Simulation summary

NbNi8 (I4/mmm)
functional: r2SCAN+rVV10, from the optical spectrum
free-carrier plasma frequency ω_p: 4.19 eV

LuMn₂O₅ (Pbam, no. 55)
functional: Boltzmann equation in r2SCAN
remark: without scattering by spins
κ_L anisotropy (max/min) at 300 K from the r²SCAN phonon BTE: 1.67
r2SCAN BTE phonon thermal conductivity κ_ph in the direction of poorest heat conduction at 300 K: 5.80 W/m-K
r²SCAN-calculated mean κ_ph at 300 K: 7.78 W/m-K

Nb2AlC MAX phase (P63/mmc)
functional: DFT (r2SCAN)
bulk modulus K: 185 GPa
lab value: bulk modulus 209 GPa (diamond-anvil cell X-ray diffraction)

ZnGa4Sb4Te (R3m)
functional: DFT (r2SCAN)
r2SCAN high-frequency relative permittivity: 13.60

Cr₂SiO₄ (Fddd, no. 70)
functional: r2SCAN+rVV10
total magnetic moment per atom: 0.00 μB/atom

α-PbO2-type SnO2 (Pbcn), (110) surface
functional: DFT (r2SCAN)
ionization potential: 7.46 eV
lab value: SnO2 (rutile, P42/mnm): ionisation energy 8.5 eV

Zn₅Te₄S (I4̄, no. 82)
functional: DFT (r2SCAN)
total magnetic moment per atom: 0.00 μB/atom

SnGeO₃ (R3̄, no. 148)
functional: HSE06+D3
E_f: -1.60 eV per atom